Q: What does rev-vdW-DF2 give for the lead bismuth telluride Pb$_{2}$Bi$_{2}$Te$_{5}$ [R3m, No. 160]?
A: The E$_{form}$ is -0.25 eV per atom.
In experiments on Pb2Bi2Te5 (P-3m1), the formation enthalpy is -225 kJ/mol.

Task: estimate the GGA-PBEsol result for Si [Ia$\bar{3}$, No. 206].
Answer: atomic volume 18.0 Å3/atom
As measured, it has a volume of 18.26 Å³/atom (diffraction).

Q: What does PBEsol+D3 give for Al$_{8}$S$_{3}$Se$_{5}$ [P3m1, No. 156]?
A: The direction-averaged hole mass m$_{h}$ (harmonic mean) is 0.472 mₑ.

Q: What does GGA-PBEsol give for Mg$_{8}$S$_{7}$Se [P3m1, No. 156] (+1% uniaxial strain along [0001], other dimensions held)?
A: The mean nearest-neighbor separation is 2.463 Å, the shortest center-to-vertex distance in the S coordination polyhedron is 2.453 Å and the longest S bond length in the first coordination shell is 2.462 Å.

Q: What does DFT-LDA give for the thallium aluminum selenide TlAlSe$_{2}$ [I4/mcm, No. 140] (+2.25% biaxial strain in the (100) plane)?
A: The energy difference ΔE with respect to the unstrained lattice is 6.038 meV atom⁻¹ and the average of the two in-plane principal stresses (tension taken as positive) is 1.779 GPa.

Q: What does r2SCAN meta-GGA give for Cd2ZnSSe2 [Cm] (+2% biaxial strain in the (100) plane)?
A: The atomic volume is 26.0 Å3/atom.

Q: What does DFT-LDA give for a sheet of MoS2 (remark: without LO-TO splitting)?
A: The maximum zone-center phonon frequency (no LO-TO splitting) is 478 cm-1.

Q: What does HSE06@PBE give for PbZrO3 [Cmcm] (+2.4% uniaxial strain along [100])?
A: The calculated E$_{gap}$ is 3.21 eV.

Q: What does r2SCAN meta-GGA give for the sodium yttrium iron oxide NaY$_{2}$FeO$_{6}$ [R$\bar{3}$, No. 148] (+3% uniaxial strain along [0001])?
A: The atomic volume is 11.9 Å3/atom.

Task: estimate the BKS (force field) result for stishovite (O$_{2}$Si) [P4$_{2}$/mnm, No. 136] (at 2 GPa).
Answer: atomic volume 7.6 Å3/atom
As measured, O2Si (P42/mnm) at ambient pressure has a volume of 7.75 Å³/atom (diffraction).

Q: What does mBJ give for AuGaGeSe$_{4}$ [I$\bar{4}$, No. 82]?
A: The calculated smallest direct gap is 1.223 eV.

Q: What does PET-OMAD-S (machine-learned potential) give for Mg2PbPBr3 [P4/mmm]?
A: The stiffness matrix element C44 is 15.72 GPa.

Task: estimate the AM05 result for InAuSb2 [C2/m].
Answer: atomic volume 24.5 Å3/atom

Q: What does r2SCAN meta-GGA give for B8 BaO (+1% biaxial strain in the (0001) plane)?
A: The atomic volume is 20.9 Å3/atom.

Task: estimate the DFT-LDA result for the zirconium titanium molybdenum sulfide Zr$_{2}$TiMoS$_{8}$ [P2/m, No. 10].
Answer: D(E) averaged from about 0.4 eV below to about 0.4 eV above E$_{F}$ 0.403 states/eV per atom

Task: estimate the HSE06@PBE result for Mg2GeSiN4 [P21].
Answer: calculated E$_{gap}$ 4.86 eV

Q: What does optB88-vdW give for the strontium nickel arsenide SrNi$_{2}$As$_{2}$ [P4/nmm, No. 129] (on the lattice of SrPt2As2)?
A: The D(E) averaged from about 0.2 eV below to about 0.2 eV above E$_{F}$ is 0.791 states/eV per atom.

Q: What does GGA-PBEsol give for the cadmium zinc sulfide CdZnS$_{2}$ [P3m1, No. 156] (+2% biaxial strain in the (0001) plane)?
A: The lowest zone-center optical phonon frequency (negative if imaginary) is 53.73 cm-1, the ε$_{∞}$ (isotropic average) is 6.178 and the polarization-averaged long-wavelength refractive index is 2.486.

Task: estimate the GFN1-xTB (tight binding) result for AsB [P6$_{3}$/mmc, No. 194] (+0.5% biaxial strain in the (0001) plane) (remark: without LO-TO splitting).
Answer: maximum zone-center phonon frequency (no LO-TO splitting) 827 cm-1
As measured, unstrained AsB (zinc blende, F-43m) has a highest zone-centre phonon of 698 cm⁻¹ (single crystal, 294 K, Raman spectroscopy).

Q: What does PBE+D3(BJ) give for GaSbTe3 [R3m] (on the lattice of InSbTe3)?
A: The mean nearest-neighbor separation is 2.950 Å and the Ga-site bond length averaged over the 6 nearest neighbours is 2.950 Å.

Task: estimate the PET-MAD-S 1.6 (machine-learned potential) result for intermetallic Mg$_{10}$TlAl [C2, No. 5].
Answer: atomic volume 22.1 Å3/atom

Task: estimate the PBE+U result for Cs$_{2}$NiO$_{7}$P$_{2}$ [Cc, No. 9].
Answer: E$_{form}$ -2.48 eV per atom

Q: What does GGA-PBEsol give for the scandium indium nitride ScInN$_{2}$ [P3m1, No. 156]?
A: The m$_{e}$* is 0.19 mₑ.

Task: estimate the r2SCAN+rVV10 result for B$_{3}$Ga$_{3}$N$_{5}$P [P3m1, No. 156] (on the lattice of Al3B3N5P).
Answer: mean nearest-neighbor separation 1.698 Å and avg. 1NN shell distance (Ga site) 1.857 Å